Simulation summary

* CdSe3TeZn3 (Pmm2), uniaxial strain ε = +2.4% along [010]: Stillinger-Weber (force field) lowest q = 0 optical phonon frequency ν_opt (minus sign if imaginary) 61.64 cm-1
* Al4Co (R-3m): EAM (force field) lowest q = 0 optical phonon frequency ν_opt (minus sign if imaginary) 78.50 cm-1
* Br2Cl4CsInZn (C2): GGA-PBEsol lowest q = 0 optical phonon frequency ν_opt (minus sign if imaginary) 35.23 cm-1, mean high-frequency relative permittivity 3.047, directionally averaged long-wavelength refractive index 1.746
* Ga3In2P4Sb (Imm2), lattice parameters set to Ga3In2As4Sb values: r²SCAN lowest q = 0 optical phonon frequency ν_opt (minus sign if imaginary) 46.14 cm-1
* Al3CuNbTa (R3m): PET-MAD-S 1.6 (machine-learned potential) lowest q = 0 optical phonon frequency ν_opt (minus sign if imaginary) 117.4 cm-1
* BaSe3 (P-421m): r²SCAN lowest q = 0 optical phonon frequency ν_opt (minus sign if imaginary) 57.67 cm-1, orientation-averaged phonon thermal conductivity at room temperature 1.024 W/(m K), phonon thermal conductivity perpendicular to the c-axis at room temperature 1.052 W/(m K), phonon thermal conductivity along the c-axis at room temperature 0.968 W/(m K), Tr(κL)/3 at room temperature with zero isotopic mass variance 1.029 W/(m K); vs experiment: thermal conductivity = 1.07 W/(m K) (polycrystal, 295 K, total thermal conductivity of a semiconductor)
* ordered Cd0.5Zn0.5S (P3m1): r²SCAN lowest q = 0 optical phonon frequency ν_opt (minus sign if imaginary) 28.31 cm-1, orientation-averaged phonon thermal conductivity at room temperature 6.841 W/(m K), phonon thermal conductivity perpendicular to the c-axis at room temperature 7.843 W/(m K), Tr(κL)/3 at room temperature with zero isotopic mass variance 7.047 W/(m K)
* SnSi4 (Imma): PET-OMAD-S (machine-learned potential) lowest q = 0 optical phonon frequency ν_opt (minus sign if imaginary) 26.37 cm-1
* L12 Ir3Nb, +2.25% (001) biaxial strain, out-of-plane dimension fixed: SevenNet-l3i5 (machine-learned potential) lowest q = 0 optical phonon frequency ν_opt (minus sign if imaginary) 74.55 cm-1
* Cd4Se5TeZn2 (P3m1), under an applied pressure of 0.5 GPa: GGA-PBEsol lowest q = 0 optical phonon frequency ν_opt (minus sign if imaginary) 21.11 cm-1
* CaF2-type platinum dialuminide, uniaxial strain ε = +2.4% along [111]: HSE lowest q = 0 optical phonon frequency ν_opt (minus sign if imaginary) 222.4 cm-1
* Ag8Al (I4/mmm), -3% (110) biaxial strain: r²SCAN lowest q = 0 optical phonon frequency ν_opt (minus sign if imaginary) 83.07 cm-1